lead selenide (PbSe) [Cmcm] was studied in r²SCAN+rVV10 and r²SCAN, where its dominant Raman mode frequency equals 144 cm-1, its integrated intensity of the strongest Raman line as a percentage of the total equals 84, its Raman efficiency of the strongest peak equals 40000 ×10⁻⁹ per cm per sr, its spectrally integrated Raman efficiency (all bands) equals 47000 ×10⁻⁹ per cm per sr and its Tr(ε_∞)/3 equals 15.14. Measurements on PbSe (Fm-3m) find an electronic permittivity of 22.9.

Within r2SCAN, Aurivillius-phase SrBi2Ta2O9 [Cmc21] (at 300 K) is found to have a lattice component of thermal conductivity (κ_l) of 1.7 W/m-K, a lattice thermal conductivity κ_pure of isotopically pure material of 1.7 W/m-K, a κ_lat (grain size 100 nm) of 1.7 W/m-K, a thermal diffusivity α (lattice only) of 0.70 mm²/s, an isochoric heat capacity Cv of 2.41 MJ/(m³ K) and a heat-capacity-weighted anharmonic linewidth-to-frequency ratio in percent of 5.0.